DFT (r2SCAN) predicts that orthorhombic Ag3Sb (Pmm2) has a formation energy of 0.1 eV per atom. Experiment gives it a formation enthalpy of 0.841 kJ/mol (298.15 K, solid-state galvanic cell).

DFT (r2SCAN) predicts that A15 PtNb3 (Pm-3n) has a formation energy of -0.5 eV per atom.